ordered Na$_{0.25}$Li$_{1.75}$O (P-43m) by PBE => static dielectric constant κ 9
InGaAlN$_3$ (Cm) by PBEsol (remark: doubtful) => static dielectric constant κ 11
ScGaO$_3$ (R3c) by PBEsol => static dielectric constant κ 18
HfZrSnGeO$_8$ (Pm) by PBEsol => static dielectric constant κ 20
barium orthostannate (Pbam) by PBE => static dielectric constant κ 17
Sr2TiSnO6 (Fm-3m) by PBE => static dielectric constant κ 56
SnGe$_2$N$_4$ (Pm) by r2SCAN => static dielectric constant κ 11
ordered NaBr$_{0.5}$Cl$_{0.5}$ (P4/mmm) by PBEsol => static dielectric constant κ 7
ZnAlInSe$_4$ (I-4) by PBE => static dielectric constant κ 10
ordered Sc$_{0.5}$In$_{0.5}$N (R-3m) by PBEsol => static dielectric constant κ 43
actinium oxychloride (P4/nmm) by PBEsol => static dielectric constant κ 14
Mg$_6$SeS$_5$ (P31m) by PBEsol => static dielectric constant κ 7
Li2TaNbO6 (Amm2) by PBEsol => static dielectric constant κ 9
YScAl$_4$N$_6$ (Cm) by PBE => static dielectric constant κ 12
Mg3CdF8 (Pm-3m) by PBEsol => static dielectric constant κ 11
rock-salt KCl (Fm-3m) by PBEsol => static dielectric constant κ 5; vs measured: static permittivity 5.03 (298 K, at 0.01 MHz)
cadmium gallate spinel by PBEsol => static dielectric constant κ 12
Sc$_2$Ti$_2$O$_7$ (C2/m) by LDA => static dielectric constant κ 15
ordered AlAs$_{0.25}$P$_{0.75}$ (P-43m) by PBEsol (remark: doubtful) => static dielectric constant κ 11
alpha-gallium orthoarsenate by PBEsol => static dielectric constant κ 6
orthorhombic CaCl2 (Pnnm) by PBEsol (remark: doubtful: the cells may differ in a second way, such as a distortion that only some of them made, so their differences needn't come from the stated change) => static dielectric constant κ 7; vs measured: static permittivity 10.5 (deformed rutile)
Al2SbP (Cm) by PBE => static dielectric constant κ 12
BaI2 (Pnma) by LDA => static dielectric constant κ 11
Ti3Pt2NiGe3 (I-4m2) by PBE (remark: doubtful) => static dielectric constant κ 27
Rb$_2$KTaO$_8$ (I-42m) by PBEsol => static dielectric constant κ 10
AlBN$_2$ (R3m) by PBEsol => static dielectric constant κ 10
alpha-gallia (R-3c) by LDA => static dielectric constant κ 14; vs measured: Ga2O3 (alpha, corundum, R-3c): static permittivity 12.14 (film, in the basal plane, 300 K, infrared ellipsometry with LST relation)
In$_2$GaAlO$_6$ (P-6m2) by PBEsol => static dielectric constant κ 11
Be$_5$ZnO$_6$ (P31m) by PBE => static dielectric constant κ 8
Sn2SiGeO8 (Immm) by PBEsol => static dielectric constant κ 13
sulphur (P3$_1$21) by PBE+D3(BJ) => static dielectric constant κ 6; vs measured: S (Fddd): static permittivity 4.2 (289 K)
ordered Mg$_{0.5}$Zn$_{0.5}$O (P4/mmm) by PBEsol => static dielectric constant κ 16